Cs<sub>2</sub>La<sub>2</sub>Ti<sub>3</sub>O<sub>10</sub> [I4/mmm, tetragonal] by r2SCAN → shear modulus 47 GPa, Young's modulus 114 GPa
(103)-oriented Zr<sub>3</sub>Ag<sub>2</sub>Al surface [P4/mmm, tetragonal] by r2SCAN → work function 4.02 eV
Ag<sub>4</sub>Sn<sub>7</sub>Se<sub>16</sub> [R-3m, rhombohedral] by r2SCAN+rVV10 → shear modulus 15 GPa, Young's modulus 39 GPa
Co2FeAl [Fm-3m], (110) surface, slab: large by RPBE → adsorption energy of N by RPBE -0.56 eV, adsorption energy of NH by RPBE -0.25 eV, adsorption energy of N less that of NH by RPBE -0.32 eV
Sr5O4(O2) [C2/m] by HSEsol → volume 15.9 Å³ per atom
AlTaO<sub>4</sub> [I4<sub>1</sub>md, tetragonal], F interstitial defect by the study of a defect (r2SCAN, against HSE06's band edges) → defect's formation energy in mid-gap, under the growth that favours it 3.13 eV, mid-gap cost of interstitial F from its element 0.18 eV
Mn<sub>3</sub>Ni<sub>9</sub>Cd<sub>8</sub>In [Pm, monoclinic], compare: mixture by BEEF-vdW against the same mixture relaxed again → energy in BEEF-vdW above the mixture of its competing phases 128 meV per atom
CdBeTe2 [Pca21] by HSE06 with spin-orbit coupling where it matters, averaged at 300 K → mean hole mass in HSE06 0.54 mₑ
LiZr<sub>3</sub>Pd<sub>2</sub>N [P4/mmm, tetragonal] by r2SCAN → elongation of the equilibrium shape 1, flatness of the equilibrium shape 1.24, share of the equilibrium shape on its main form of face 28 %, mean surface energy of the equilibrium shape 1.42 J/m², formation energy of a 5 nm particle -0.736 eV per atom, sphericity of the equilibrium shape 0.91
Bi<sub>2</sub>Zr<sub>9</sub>N<sub>6</sub> [P-62m, hexagonal] by r2SCAN → density 7.92 g/cm³, energy above competing phases 198 meV/atom, cohesive energy 6.29 eV/atom, states at Fermi level 0.38 per eV per atom
RbZr<sub>4</sub>Cl<sub>5</sub> [P2/c, monoclinic] by r2SCAN+rVV10 → volume 24.9 Å³ per atom
Sc<sub>4</sub>P<sub>3</sub> [I-43d, cubic] by r2SCAN → net magnetic moment 0.00 μB per atom
NdZnAsO [R-3m, rhombohedral] by r2SCAN → volume 18.8 Å³ per atom
PdIn<sub>7</sub>V<sub>7</sub>O<sub>28</sub>(SO<sub>4</sub>) [P1, triclinic] by PBEsol → density 4.66 g/cm³, energy above competing phases 20 meV/atom
Ga<sub>4</sub>Al<sub>2</sub>O<sub>9</sub> [C2/m, monoclinic] by HSE06 → volume 10.1 Å³ per atom
VNi<sub>4</sub>Pt<sub>6</sub>Au<sub>3</sub> [P4/mmm, tetragonal] by r2SCAN (remark: the magnetic order is undecided) → largest atomic moment 1.02 μB, magnetisation 0.28 T, size of the spin polarisation at Fermi level 42 %, lead of parallel spins over the best other order 1 meV per magnetic atom
(101)-oriented BaCaAgIO<sub>6</sub> surface [Pc, monoclinic] by r2SCAN (remark: perhaps lowered by a distortion) → surface energy 0.68 J/m²
Na<sub>2</sub>Si<sub>3</sub>O<sub>7</sub> [Cmc2<sub>1</sub>, orthorhombic] by r2SCAN → bulk modulus 58 GPa
Sn2TeS [P21/m] by HSE06 with spin-orbit coupling → excess of the least direct gap over the band gap by HSE06 with spin-orbit coupling 0.14 eV, narrowing of HSE06's band gap by spin-orbit coupling 0.04 eV
(013)-oriented WNiPt surface [Imm2, orthorhombic], no spin by r2SCAN → surface energy 2.73 J/m²
Sc<sub>5</sub>AsS<sub>4</sub> [Immm, orthorhombic] by r2SCAN+rVV10 → shear modulus 63 GPa, Young's modulus 157 GPa
YPtAl [Pnma, orthorhombic] by r2SCAN → mean energy of a set of vacancies 1.82 eV
Mg<sub>3</sub>Zn<sub>12</sub>AlOF<sub>31</sub> [P1, triclinic] by r2SCAN+rVV10 → volume 10.9 Å³ per atom
RbIn<sub>3</sub>Ga<sub>2</sub>O<sub>8</sub> [R-3m, rhombohedral] by r2SCAN → net magnetic moment 0.00 μB per atom
LiCu<sub>3</sub>SiTe<sub>4</sub> [Pnma, orthorhombic] by r2SCAN → shear modulus 20.8 GPa, Young's modulus 54.7 GPa
KErTe<sub>2</sub> [R-3m, rhombohedral] by r2SCAN+rVV10 (remark: 4f moments left out) → net magnetic moment 0.00 μB per atom
Ti2AuC [P4/nmm] by LDA → density 9.66 g/cm³, energy above competing phases 84 meV/atom, states at Fermi level 0.44 per eV per atom
FeInGaO<sub>4</sub> [P2/m, monoclinic] by r2SCAN+U → calculated least direct gap 0.38 eV
Li3Cd28VSe32 [P-42m] by r2SCAN+rVV10 → bulk modulus 47 GPa
rock-salt MnN by r2SCAN → bulk modulus 204 GPa [expt.: MnN (I4/mmm): bulk modulus = 173 GPa (powder, X-ray diffraction in a diamond anvil cell)]
Mn3Co4Ge6 [Cmm2], (001) surface by RPBE → surface energy 1.06 J/m²
CuVO<sub>3</sub> [P-1, triclinic] by r2SCAN+U → density 4.72 g/cm³, energy above competing phases 47 meV/atom